Calculations on PdTi austenite with DFT (PBEsol) yield a density of 8.340 g/cm^3, a mean nearest-neighbour (NN) spacing of 2.712 angstrom, a cell length a of 3.132 angstrom and an average distance from the Pd site to its 8 nearest neighbors of 2.712 angstrom. As measured, it has a = 3.18 Å (diffraction).